Simulation summary

We ran DFT (PBE) on LiVOS in P3m1 and found that its V/N is 11.6 Å^3/atom.

We ran DFT (PBEsol) on Li2BiAsO6 in P4/m and found that its V/N is 11.1 Å^3/atom.

When MgHgZnS3 (magnesium mercury zinc sulfide) in P3m1 is calculated with PET-MAD-S 1.6 (machine-learned potential), the V/N is 18.4 Å^3/atom.

We ran PET-OMAD-S (machine-learned potential) on intermetallic WMo3 in Pmma and found that its V/N is 15.4 Å^3/atom.

We ran AM05 on Ni2GeSi in P4/mmm (remark: doubtful: it relaxed to a cell whose proportions differ from the given one's by over 8%) and found that its V/N is 11.9 Å^3/atom.

When Cd2F3Cl in R3m (2 GPa) is calculated with DFT (PBE), the V/N is 16.2 Å^3/atom.

When ZrTiN2 in P4/mmm is calculated with DFT (PBEsol), the V/N is 10.7 Å^3/atom.

When ZrWS4 in P-6m2 is calculated with GFN1-xTB (tight binding) (remark: doubtful: it relaxed to a cell whose proportions differ from the given one's by over 8%), the V/N is 19.0 Å^3/atom.

When GeSi2S in Cm (1.5 GPa) is calculated with rev-vdW-DF2, the V/N is 21.0 Å^3/atom.

We ran MACE-MPA-0 (machine-learned potential) on HfZr2Ge2O10 in R-3m and found that its V/N is 10.5 Å^3/atom.

When Pd2GeSi in Pmc21 is calculated with PET-OMAD-S (machine-learned potential), the V/N is 15.2 Å^3/atom.

Experiment gives CrTe (P63/mmc) a volume of 21.31 Å³/atom (diffraction). When NiAs-type CrTe in P63/mmc is calculated with r2SCAN meta-GGA (remark: not the ground state), the V/N is 23.0 Å^3/atom.

We ran PET-OMAD-S (machine-learned potential) on Sc3AlB2N6 in Cm (at 5 GPa) and found that its V/N is 11.3 Å^3/atom.

We ran r2SCAN meta-GGA on Pt6GeSi2 in P-6 and found that its V/N is 14.9 Å^3/atom.

When unstrained FeB (Pnma) is measured, the volume is 8.23 Å³/atom (300 K, diffraction). We ran MACE-MPA-0 (machine-learned potential) on B27 FeB (+1% equibiaxial strain in (001)) and found that its V/N is 7.9 Å^3/atom.

We ran EAM (force field) on B2 CoAl in Pm-3m (at 5 GPa) and found that its V/N is 12.6 Å^3/atom.